First-principles data

crystal, space group, system, functional, result, measured
ordered In₀.₂₅Al₀.₇₅Sb, Cm, -, DFT-PBEsol, volume 30 Å³ per atom, -
In₄S₄TeSe, Imm2, -, AK13, mean electronic relative permittivity 4.278; long-wavelength refractive index (mean over directions) 2.068, -
Mg₂ZnCdSe₄, Cm, "(010) biaxial strain, ε = +3%", DFT-HSE06, calculated smallest direct gap 2.248 eV, -
RbLiSe, P4/nmm, -, DFT-HSE06, calculated band gap 3.3 eV, -
Na₃Ag₂AuF₆, C2/m, "(001) biaxial strain, ε = -0.8%", DFT-r2SCAN, "energy relative to the unstrained cell 0.334 meV/atom; mean in-plane stress, positive in tension -0.464 GPa", -
Cs₄Na₂Li₂TeSe₃, Fmm2, under an applied pressure of 4.5 GPa, DFT-r2SCAN, volume 28 Å³ per atom, -
Ru₂Al₃, I4/mmm, [100] axis strained uniaxially by -2%, DFT-r2SCAN, calculated band gap 0.0 eV, -
HAlO₂, R3m, -, PET-OMAD-S (machine-learned potential), volume 8 Å³ per atom, HAlO2 (Pnma): volume 7.38 Å³/atom (diffraction)